DFT results

tetragonal NiLaAsN [P4/nmm] by a learned potential, quasi-harmonic to first order, on a structure that the potential relaxed and DFT didn't → mean linear thermal expansion at 300 K by a learned potential 9.9 10⁻⁶/K, mean linear thermal expansion from 300 to 1000 K by a learned potential 10.6 10⁻⁶/K, mean Grüneisen parameter at 300 K by a learned potential 1.78, thermal pressure coefficient at 300 K by a learned potential 4.15 MPa/K, thermal expansion along a at 300 K by a learned potential 12.7 10⁻⁶/K, thermal expansion along b at 300 K by a learned potential 12.7 10⁻⁶/K
trigonal La2NSeF [P3m1] by r²SCAN → static dielectric constant 17.3
Mg3Ir [P63/mmc] by r²SCAN → volume 18.4 Å³/atom; vs measured: volume 18.43 Å³/atom (diffraction)
Ti3In4 [P4/mbm] by r²SCAN → volume 21.2 Å³/atom